Calculations on orthorhombic Sn₂In₄Ag₂AuCu₃ (space group Fmm2, No. 42) with HSE yield a density of states within about 0.4 eV of the Fermi level of 0.300 states/eV per atom and an energy of mixing from Au2AgIn2Sn and Cu2AgIn2Sn in the P-4m2 structure of 2.129 meV/atom.
Calculations on the (001) face of monoclinic Ti₂Zr₂C₃ (space group C2/m, No. 12) (5.3 Å film) with HSE yield a computed band gap of 0.00 eV.
Calculations on massicot (plumbous oxide) with rVV10 yield a lattice constant a of 5.918 Å, a lattice constant b of 5.565 Å and a lattice constant c of 4.852 Å. Experiment gives it a = 5.489, b = 5.891, c = 4.775 Å (diffraction, on the paper's own axes).
Calculations on the Y_Th defect in trigonal SnThI₆ (space group P3̄1c, No. 163) (1 in 4) with GGA-PBEsol yield a substitution energy of 0.70 eV.
With GGA-PBEsol, we obtain for Sn substituting for In in La2Fe2In (space group P4/mbm) (1 in 6) a density of states within about 0.4 eV of the Fermi level of 1.031 states/eV per atom, a spin polarisation near the Fermi level of -28.16 %, a net spin moment of the cell of 18.82 μB and a largest spin moment on one atom of 1.870 μB.
With GGA-PBEsol, we obtain for orthorhombic Fe₄ULiP₄ (space group Cmmm, No. 65) a density of 7.737 g/cm³, a mean distance to the nearest neighbour of 2.321 Å, a lattice constant a of 5.310 Å, a lattice constant b of 9.045 Å, a lattice constant c of 5.294 Å and a mean distance from U to its 16 nearest neighbours of 2.913 Å.
With r²SCAN, we obtain for the (10-11) surface of BaGa3 (space group P63/mmc) (10.9 Å film) a computed band gap of 0.00 eV.
With r2SCAN+SOC, we obtain for the (112̄0) face of hexagonal InZr₄GeN₂ (space group P6̄m2, No. 187) (6.5 Å film) a density of states within about 0.2 eV of the Fermi level of 0.520 states/eV per atom.
Calculations on the neutral V_Ba defect (site 2 of 2) in hexagonal Ru₂ZrBa₃O₉ (space group P6₃/mmc, No. 194) (30-atom cell, from the pure elements) with LAK (remark: doubtful: it includes the strain energy of another functional's geometry) yield a formation energy of 7.09 eV.
Calculations on a film with its surfaces parallel to the (110) planes of Co₂TiSc (about 8 Å thick, with Mg for the outermost Sc) with r²SCAN yield a density of states within about 0.2 eV of the Fermi level of 0.836 states/eV per atom.
Calculations on the (010) face of orthorhombic AlZnZr₂ (space group Amm2, No. 38) (8.4 Å film) with HSE yield a computed band gap of 0.00 eV.
Calculations on the (110) surface of IrRhZnAl (space group F-43m) (4.2 Å film) with r²SCAN yield a computed band gap of 0.00 eV.
Calculations on hexagonal ordered InTa₀.₅Nb₀.₅N₂ (space group P6̄m2, No. 187) with r²SCAN yield a density of states within about 0.4 eV of the Fermi level of 0.058 states/eV per atom.
Calculations on rhombohedral Zn₂CaTeO₆ (space group R3, No. 146) with HSE yield an electron effective mass of 0.33 electron masses.
Calculations on cubic AlCu₃Te₄ (space group P4̄3m, No. 215) with HSE yield a density of states within about 0.4 eV of the Fermi level of 0.439 states/eV per atom.
With GGA-PBEsol, we obtain for Ir12Sn3Ge (space group P-42m) a volume of 15.1 Å³ per atom.